| Compound | Space group | System | Method | Volume [A^3/atom] | expt. |
|---|---|---|---|---|---|
| zinc-blende BP | No. 216 | - | PBE | 11.8 | volume = 11.77 Å³/atom (diffraction) |
| ordered PbGeSe1.5Te1.5 | No. 8 | -3% biaxial strain in the (001) plane | LDA | 25.9 | - |